DFT results

tetragonal Zr₆WPt intermetallic [I4/mmm], at 4.5 GPa by DFT-r2SCAN → V/N 20 Å^3/atom
monoclinic strontium calcium hafnium oxide SrCaHf₃O₈ [Cm] by SOGGA → direction-averaged optical dielectric constant 3.835, direction-averaged n(0) 1.958
tetragonal yttrium vanadium oxide YVO₄ [I4₁/amd] by DFT-PBEsol → static ε_r 12 [experiment: static permittivity = 9.9 (polycrystal, microwave dielectric measurement)]
orthorhombic zinc indium tin nitride ZnIn₂SnN₄ [Pmm2] by PET-OMat-S (machine-learned potential) → bulk modulus B_0 119 GPa
Ta2NbSb [P42/mmc] by DFT-r2SCAN → formation enthalpy -0.2 eV atom⁻¹
cubic rubidium arsenide Rb₃As [Fm3̄m] by DFT-PBEsol → formation enthalpy -0.2 eV atom⁻¹
monoclinic CsK₃Au₂Bi₂ intermetallic [Pm] by SevenNet-l3i5 (machine-learned potential) (remark: doubtful: it relaxed to a cell whose proportions differ from the given one's by over 8%) → arithmetic mean of the Voigt and Reuss shear moduli 4.06 GPa, Young's modulus (Voigt–Reuss–Hill average) 10.98 GPa, ω_max(Γ) of the simulation cell 161.5 cm^-1, VRH Poisson's ratio 0.351, polycrystalline P-wave velocity 1.781 km s⁻¹, shear sound speed (polycrystalline) 0.852 km s⁻¹
YNi3Cu2 [P6/mmm], +1.5% biaxial strain in the (0001) plane by DFT (LDA) → density of states within about 0.2 eV of the Fermi energy 0.707 states/eV per atom
monoclinic Ag₅Ba₂SSe₅Y [Cm] by DFT-r2SCAN (remark: without LO-TO splitting) → highest Γ-point phonon frequency 234 cm^-1
cubic GeO₈Zr₃ [P4̄3m] by DFT-HSE06 → formation enthalpy -3.1 eV atom⁻¹
Zn2SeTe [Pmn21] by PET-OMAD-S (machine-learned potential) → V/N 25 Å^3/atom
rhombohedral Cd₂Pb₃S₂Se₃ [R3m] by DFT-r2SCAN → V/N 26 Å^3/atom